DFT results

At the rVV10 level, GeSc₂Se₂Te₂ (space group #160) shows a volume of 27.4 Å³ per atom. According to DFT (PBEsol), P₃Sb (space group #6) (remark: doubtful) has a lattice constant a of 4.074 Å and a β of the conventional cell of 98.65 °. At the DFT (PBEsol) level, SnSb (space group #123) (remark: doubtful) shows a mean Fermi velocity of 11.38 10⁵ m/s. At the DFT (PBEsol) level, a 2D sheet of ScInS₃ (remark: doubtful) shows an electron affinity of 4.69 eV. According to DFT (LDA), α-Si₃N₄ (space group #159) (+0.8% biaxial strain in the (0001) plane) has a strain normal to the (0001) plane of -0.461 %. At the DFT (LDA) level, Al2AsSb (space group P3m1) shows a bulk modulus of 63 GPa. At the DFT (PBEsol) level, RuZrN₂ (space group #166) (-1.5% uniaxial strain along [11-20]) shows a lattice constant c of 13.32 Å, a density of 8.904 g/cm³, a mean distance to the nearest neighbour of 2.162 Å, a shortest distance from Ru to its first shell of neighbours of 2.138 Å, a longest distance from Ru to its first shell of neighbours of 2.151 Å and a mean transverse strain of 0.449 %. At the DFT (PBE) level, CdZn2Te3 (space group P3m1) (remark: doubtful) shows a mean electronic relative permittivity of 9.174 and a long-wavelength refractive index (mean over directions) of 3.029. At the DFT (PBEsol) level, Sn₂Ni₃Sb₂ (space group #12) shows a volume of 17.8 Å³ per atom. According to DFT (LDA), H₂PbNi₂As₂O₁₀ (space group #12) (remark: not the ground state; doubtful: it includes the strain energy of another functional's geometry) has a formation energy of -1.25 eV per atom. At the CHGNet 0.3.0 (machine-learned potential) level, Ruddlesden-Popper Sr2TiO4 (space group I4/mmm) (at 8 GPa) shows a volume of 13.2 Å³ per atom. In the lab, Sr2TiO4 (I4/mmm) at ambient pressure shows a volume of 13.58 Å³/atom (diffraction). At the PET-OMat-S (machine-learned potential) level, WHfO₅ (space group #31) (-0.5% biaxial strain in the (010) plane) shows a volume of 14.5 Å³ per atom.